Simulation summary

PET-MAD-S 1.6 (machine-learned potential) gives Hg6S5Se [P3m1] a bulk modulus of 52 GPa.

SevenNet-0 (machine-learned potential) predicts that In3Ga3As5Sb [Pm] has a bulk modulus of 45 GPa.

PBEsol gives BaSrHfSnO6 [P42/mmc] a bulk modulus of 165 GPa.

PBEsol predicts that tetragonal scandium yttrium nitride Sc₂YN₃ [No. 139] has a bulk modulus of 191 GPa.

optB88-vdW predicts that rock-salt InN has a bulk modulus of 155 GPa. When it is measured, the bulk modulus is 170 GPa (rocksalt).

MACE-MPA-0+D3(BJ) (machine-learned potential) predicts that rhombohedral scandium aluminum nitride Sc₄AlN₅ [No. 166] has a bulk modulus of 224 GPa.

PBEsol predicts that hexagonal niobium phosphide NbP [No. 187] (in the MoP lattice) has a bulk modulus of 292 GPa. Measurements on unstrained NbP (I41md) find a bulk modulus of 207 GPa (synchrotron XRD in a diamond anvil cell).

PBEsol gives MgSeO4 [Cmcm] a bulk modulus of 63 GPa.

PBE gives trigonal silver chloride Ag₂Cl [No. 164] a bulk modulus of 53 GPa.

SevenNet-l3i5 (machine-learned potential) gives WSeO6 [P4mm] a bulk modulus of 85 GPa.

GFN1-xTB (tight binding) predicts that Mo4S3Se4Te [P3m1] (remark: doubtful: it relaxed to a cell whose proportions differ from the given one's by over 8%) has a bulk modulus of 51 GPa.

MACE-MPA-0 (machine-learned potential) gives orthorhombic Al₄PAsSb₂ [No. 40] a bulk modulus of 66 GPa.

GFN1-xTB (tight binding) predicts that rhombohedral gallium aluminum phosphide GaAl₄P₅ [No. 160] has a bulk modulus of 69 GPa.

PBEsol predicts that monoclinic Ga-Sn compound Ga₃Sn [No. 8] has a bulk modulus of 53 GPa.

SevenNet-l3i5+D3(BJ) (machine-learned potential) predicts that orthorhombic SrCdAsI [No. 25] (remark: doubtful: it relaxed to a cell whose proportions differ from the given one's by over 8%) has a bulk modulus of 23 GPa.

PBE predicts that Te [Pmma] has a bulk modulus of 32 GPa. As measured, Te (P3121) has a bulk modulus of 23 GPa (298 K).

PBEsol gives rhombohedral cadmium zinc tin oxide CdZnSn₂O₆ [No. 146] a bulk modulus of 148 GPa.

RPBE gives Fe [Fm-3m] (remark: doubtful) a bulk modulus of 268 GPa. In experiments on Fe (Im-3m), the bulk modulus is 168.3 GPa (isothermal).

SevenNet-0 (machine-learned potential) predicts that NaAuC2N2 [R-3] has a bulk modulus of 23 GPa.

MACE-MPA-0+D3(BJ) (machine-learned potential) gives trigonal In₂Ga₂Se₃Te [No. 156] a bulk modulus of 28 GPa.

PBE predicts that cubic Mg-In compound MgIn₃ [No. 221] has a bulk modulus of 36 GPa.

MACE-MPA-0 (machine-learned potential) gives orthorhombic europium platinum aluminum germanide EuPtAlGe₂ [No. 44] a bulk modulus of 84 GPa.

PBE gives cubic lead strontium tin oxide PbSrSn₂O₆ [No. 225] a bulk modulus of 147 GPa.

PBEsol predicts that MgZn2-type CaLi₂ (in the CaMg₂ lattice) has a bulk modulus of 15 GPa.

PET-OMat-S (machine-learned potential) gives MnRh2Lu [Fm-3m] (on the lattice of MnRh2Ti) a bulk modulus of 266 GPa.

PBEsol gives Nb2C [P-3m1] a bulk modulus of 235 GPa.

PBEsol predicts that hexagonal niobium molybdenum nitride NbMoN₂ [No. 187] has a bulk modulus of 355 GPa.

rev-vdW-DF2 gives orthorhombic PdSeS [No. 29] a bulk modulus of 42 GPa.

vdW-DF-cx+U gives cubic zirconium oxide ZrO₂ [No. 225] a bulk modulus of 252 GPa. In experiments on ZrO2 (cubic, Fm-3m), the bulk modulus is 239 GPa (film, nanostructure, nanocrystalline, 5-10 nm grains, stabilizer-free, derived from indentation, nanoindentation).

SevenNet-l3i5 (machine-learned potential) gives trigonal SnGeSSe [No. 156] a bulk modulus of 31 GPa.

LDA gives rock-salt ScN a bulk modulus of 219 GPa. Measurements on ScN (Fm-3m) find a bulk modulus of 221 GPa (powder, synchrotron XRD in a diamond anvil cell to 53.9 GPa).

PBEsol gives cubic niobium oxide NbO [No. 221] a bulk modulus of 264 GPa.